{"formula": "Cd5HgS6", "sg": "#3", "case": "Bi atom occupying a S lattice site (next to 4 Cd), 1 of 12 replaced", "xc": "HSE06 hybrid DFT", "remark": "doubtful", "total magnetic moment per cell [Bohr magnetons]": 1, "largest atomic spin magnetic moment [Bohr magnetons]": 0.339}
{"formula": "Li4Sr3Si2N6", "sg": "C2/m", "case": "neutral Sr vacancy (16-fold site), 45-atom cell, from the pure elements", "xc": "PET-OMat-S (machine-learned potential)", "defect formation energy [eV]": 3.43}
{"formula": "Mg2O7V2", "sg": "#12", "xc": "DFT-LDA", "calculated largest spacing between adjacent energy levels near the Fermi level [eV]": 2.615, "calculated HOMO-LUMO gap [eV]": 2.615}
{"formula": "AlGe2O7Y", "sg": "#5", "case": "neutral Ge self-interstitial, pure-element reservoirs, 33-atom supercell", "xc": "GGA-PBEsol", "defect formation energy [eV]": 3.64}
{"formula": "Pt2SSe5Ta", "sg": "#156", "case": "neutral vacant Se site (site 5 of 5), pure-element reservoirs, 36-atom supercell", "xc": "r²SCAN+SOC", "remark": "doubtful: it includes the strain energy of another functional's geometry", "defect formation energy [eV]": 1.76}
{"formula": "S6Sn2Te", "sg": "#162", "case": "atomically thin sheet, 2-layer stack", "xc": "HSE12s", "calculated VBM–CBM gap [eV]": 1.60}
{"formula": "In5MgZr2", "sg": "#55", "case": "Pb atom occupying an In lattice site (site 2 of 3), 1 of 20 replaced", "xc": "GGA-PBEsol", "DOS within ~0.4 eV of E_F [states/eV per atom]": 0.459}
{"formula": "LaNiP2Rh(100) slab", "sg": "#129", "case": "12.2-Å-thick slab", "xc": "r2SCAN meta-GGA", "work function [eV]": 3.82}
{"formula": "Sn2Ge3", "sg": "C2/m", "case": "B substituting for Ge (site 2 of 3), 1 in 18", "xc": "GGA-PBEsol", "substitution energy [eV]": 1.43}
{"formula": "Al3Fe4Si(110) slab", "sg": "#123", "case": "6.0-Å-thick slab", "xc": "PBEsol+DMFT", "largest local d moment surviving at long times in the paramagnet [Bohr magnetons]": 1.361, "maximum short-time (τ = 0) d-shell moment [Bohr magnetons]": 2.040, "mass enhancement m*/m": 2.342}
{"formula": "N2SSbTi4(11-20) slab", "sg": "#187", "case": "7.9-Å-thick slab", "xc": "r²SCAN+D3(BJ)", "DOS within ~0.2 eV of E_F [states/eV per atom]": 0.506}
{"formula": "AgAl3Ga2Li3", "sg": "#189", "xc": "r2SCAN meta-GGA", "DOS within ~0.4 eV of E_F [states/eV per atom]": 0.266}
{"formula": "Al2Nb2Ti3", "sg": "#166", "case": "neutral vacant Nb site, 28-atom simulation cell", "xc": "DFT-LDA", "DOS within ~0.4 eV of E_F [states/eV per atom]": 1.099}
{"formula": "Mg2Pd3Sc", "sg": "#123", "case": "neutral vacant Mg site, 48-atom simulation cell", "xc": "MS-PBEl", "DOS within ~0.4 eV of E_F [states/eV per atom]": 0.428}
{"formula": "GePb3Se4", "sg": "#12", "xc": "r²SCAN+rVV10", "Voigt–Reuss–Hill shear modulus [GPa]": 12.18, "isotropic Young's modulus in the Voigt–Reuss–Hill (VRH) scheme [GPa]": 31.33, "VRH Poisson's ratio": 0.287}
{"formula": "AsNbNi(001) slab", "sg": "#62", "case": "7.2-Å-thick slab", "xc": "GGA-PBEsol", "surface energy γ [J/m²]": 2.05}
{"formula": "BiSe3Sn", "sg": "#148", "xc": "optB88-vdW", "ΔH_f [eV atom⁻¹]": -0.36}
{"formula": "GePdTi(11-20) slab", "sg": "#187", "case": "4.3-Å-thick slab", "xc": "r2SCAN meta-GGA", "average nearest-neighbour interatomic distance [Å]": 2.609, "vertical distance between the film's topmost and bottommost nuclei [Å]": 2.408, "separation of the closest pair of atoms [Å]": 2.562}
{"formula": "cubic Mg3N2", "case": "F atom occupying a N lattice site (site 1 of 2), 1 of 16 replaced", "xc": "HSE06 hybrid DFT", "calculated largest spacing between adjacent energy levels near the Fermi level [eV]": 1.436, "calculated HOMO-LUMO gap [eV]": 1.436, "observed": "undoped Mg3N2 (Ia-3): band gap = 2.8 eV"}
{"formula": "AlCu2Ni(100) slab", "sg": "#139", "case": "7.0-Å-thick slab", "xc": "DFT-LDA", "work function [eV]": 4.79}
{"formula": "CMgN2", "sg": "#166", "case": "Mn atom occupying a Mg lattice site, 1 of 8 replaced", "xc": "r²SCAN+rVV10", "total magnetic moment per cell [Bohr magnetons]": 5, "largest atomic spin magnetic moment [Bohr magnetons]": 4.345}
{"formula": "NiCu5Al4", "sg": "Cm", "case": "(010) surface, 4.1 Å film", "xc": "HSE06 hybrid DFT", "calculated VBM–CBM gap [eV]": 0.00}
{"formula": "Ca5Mg", "sg": "P-6m2", "case": "(11-20) surface, 5.7 Å film", "xc": "PET-OMAD-S (machine-learned potential)", "surface energy γ [J/m²]": 0.47}
{"formula": "Ag3GaMgZn(001) slab", "sg": "#11", "case": "8.9-Å-thick slab", "xc": "r2SCAN meta-GGA", "remark": "doubtful", "work function [eV]": 4.07}